BaSc<sub>2</sub>ZnSe<sub>5</sub> (I4/mcm) / PET-MAD-S 1.6 (machine-learned potential) / bulk modulus: 64 GPa
scheelite ZrGeO<sub>4</sub>, at p = 15 GPa / DFT (PBEsol) / bulk modulus: 288 GPa [lab value: ZrGeO4 (I41/a): bulk modulus = 238 GPa (high-pressure angle-dispersive powder X-ray diffraction)]
CaIn2O4 (Cmcm) / DFT (PBEsol) / bulk modulus: 147 GPa
RuNiCuAl<sub>2</sub> (I4mm), uniaxial [110] strain of -1.2% / r2SCAN meta-GGA / volume: 12.3 Å³/atom
ZrS<sub>2</sub> (P6<sub>3</sub>mc), uniaxial [0001] strain of +3.6% / r2SCAN+D3(BJ) / energy relative to the unstrained cell: 2.441 meV/atom / uniaxial stress, positive in tension: 0.945 GPa
In<sub>2</sub>NAs (P3m1) / WC / density of states within about 0.2 eV of the Fermi level: 0.190 states/eV per atom / mean Fermi velocity: 3.662 10⁵ m/s
Ba<sub>2</sub>LuAuO<sub>6</sub> (Fm-3m) / PET-MAD-S 1.6+D3(BJ) (machine-learned potential) / shear modulus (Hill average): 88.39 GPa / Young's modulus (Hill average): 217.9 GPa / elastic constant C11: 301.8 GPa / elastic constant C12: 53.04 GPa / elastic constant C44: 70.14 GPa / Poisson's ratio (Hill average): 0.233
CaIn2Se4 (Fd-3m) / DFT (PBEsol) / hole mass (harmonic mean over directions): 0.739 m_e / shear modulus (Hill average): 9.08 GPa / Young's modulus (Hill average): 25.74 GPa / elastic constant C11: 55.11 GPa / elastic constant C12: 50.20 GPa
ordered Mg<sub>0.25</sub>Cd<sub>0.5</sub>Zn<sub>0.25</sub>S (Pmm2) / PET-MAD-S 1.6+D3(BJ) (machine-learned potential) / lowest optical phonon at the zone centre (negative if imaginary): 49.30 cm⁻¹ / mean lattice thermal conductivity at 300 K: 9.324 W/(m K) / mean lattice thermal conductivity at 300 K with a single isotope of each element: 9.683 W/(m K)
ordered Sc<sub>0.5</sub>Al<sub>0.5</sub>N (R-3m) / DD-r2SCANH / calculated smallest direct gap: 3.943 eV
TaNb<sub>2</sub>Cr<sub>2</sub>Mo (Cmmm), biaxial ε<sub>∥</sub> = +2.4%, (010) plane / CHGNet 0.3.0 (machine-learned potential) / energy relative to the unstrained cell: 12.11 meV/atom / mean in-plane stress, positive in tension: 4.853 GPa
CoNiCuGa<sub>2</sub> (P3m1) / DFT (PBEsol) / lowest optical phonon at the zone centre (negative if imaginary): 101.7 cm⁻¹
TiTaCN (R-3m) / PET-OMAD-S (machine-learned potential) / formation energy: -1.24 eV/atom
ZrWSn2Se4S4 (P-1) / HSE06 hybrid DFT (remark: doubtful: the cell and its end members may not have kept one structure) / energy of mixing from ZrWSn2S8 and ZrWSn2Se8 in the C2/m structure: 0.093 meV/atom
cubic GaP / DSH / calculated band gap: 2.36 eV [lab value: band gap = 2.26 eV (300 K)]
Mg<sub>3</sub>Te<sub>2</sub>Se (Immm) / DFT (PBEsol) (remark: doubtful) / electron effective mass: 0.23 m_e